Computed values

HfTi2C2 (P3m1), external pressure of 5 GPa | WC | electronic density of states near the Fermi level (within about 0.2 eV) 0.386 states/eV per atom
AuInSSe (P4mm) | GGA-PBEsol | lattice constant a 3.779 angstrom | lattice parameter c 11.56 angstrom | ρ 8.507 g/cm3 | average distance from each atom to its closest neighbor 2.667 angstrom
Na4ZnP2 (R-3m) | HSE06 hybrid DFT | calculated smallest valence-to-conduction band gap at the same k-point 1.751 eV
Al3Mo2Cu (P4/mmm), -2% biaxial strain in the (001) plane | HSE06 hybrid DFT | calculated electronic band gap 0.0 eV
VSnTeS2Se (Cm) | rVV10 | enthalpy of formation -0.5 eV/atom
W2Co2NiRh (C2) | r2SCAN meta-GGA | minimum first-shell coordination distance d_min of Co 2.562 angstrom | maximum first-shell bond length around cobalt 2.721 angstrom
ordered AgGaSe0.5Te1.5 (Fmm2) | GGA-PBEsol | atomic volume 24 A^3/atom
Hf2FeN (P63/mmc) | DFT-LDA | enthalpy of formation -1.0 eV/atom
Bi2O2Se (I4/mmm) | LAK | atomic volume 20 A^3/atom [observed: volume 18.49 Å³/atom (diffraction)]
Co3Ni2 (P4/mmm) | PBEsol+DMFT | calculated electronic band gap 0.0 eV
Ti2MoPt (P4/mmm) | r2SCAN meta-GGA (remark: doubtful) | average vF 3.397 10⁵ m/s
AgCu8 (I4/mmm) | r2SCAN meta-GGA | atomic volume 12 A^3/atom
tetragonal Mo2B, (100) plane strained biaxially by +3%, remaining dimensions unchanged | mBEEF | electronic density of states near the Fermi level (within about 0.2 eV) 0.657 states/eV per atom
Cu9AuSn2 (P4/mmm) | PET-OMat-S (machine-learned potential) | enthalpy of formation 0.0 eV/atom
ordered CsBa0.5Sr0.5TeF (P4mm) | r2SCAN meta-GGA | atomic volume 33 A^3/atom
inverse Heusler Mn2CoSi (F-43m) | WC | magnetization M 0.7 Bohr magnetons per atom
LaLiCdAs2 (P3m1) | PET-OMAD-S (machine-learned potential) | bulk modulus B0 60 GPa
In2CoNiSn2 (R3m) | RPA@r2SCAN | enthalpy of formation -0.1 eV/atom
PdSnS4 (P2/m) | DFT-LDA (remark: doubtful: it relaxed to a cell whose proportions differ from the given one's by over 8%) | atomic volume 18 A^3/atom
Ca5MgSe6 (P-62m) | SG4 | enthalpy of formation -1.7 eV/atom
C2H7N3S2 (P-1) | r2SCAN meta-GGA (remark: doubtful) | directionally averaged hole effective mass (harmonic mean) 3.838 m₀
TaIr2Co (Ama2) | HSE06 hybrid DFT | lowest zone-center optical phonon frequency (negative if imaginary) 99.08 cm⁻¹
U2Rh2Ga (P4/mbm) | GGA-PBEsol | lowest zone-center optical phonon frequency (negative if imaginary) 58.23 cm⁻¹
Sc6PtSe2 (P-62m) | r2SCAN meta-GGA | atomic volume 20 A^3/atom